DFT results

1. PtPdAgZn (Pmmm, orthorhombic): DFT-HSE06 calculated band gap 0.00 eV
2. Zn₃Ga₃SbAs₂S₃ (Cm, monoclinic): PBEsol+D3(BJ) (remark: doubtful: it includes the strain energy of another functional's geometry) formation energy -0.46 eV/atom
3. CsKPdICl₃ (Pm, monoclinic): DFT-PBEsol (remark: doubtful) electron effective mass 0.89 m_e
4. BaZnOS (P6₃mc, hexagonal): DFT-r2SCAN volume 21.5 Å³/atom [experiment: BaZnOS (Cmcm): volume = 19.47 Å³/atom (240 K, diffraction)]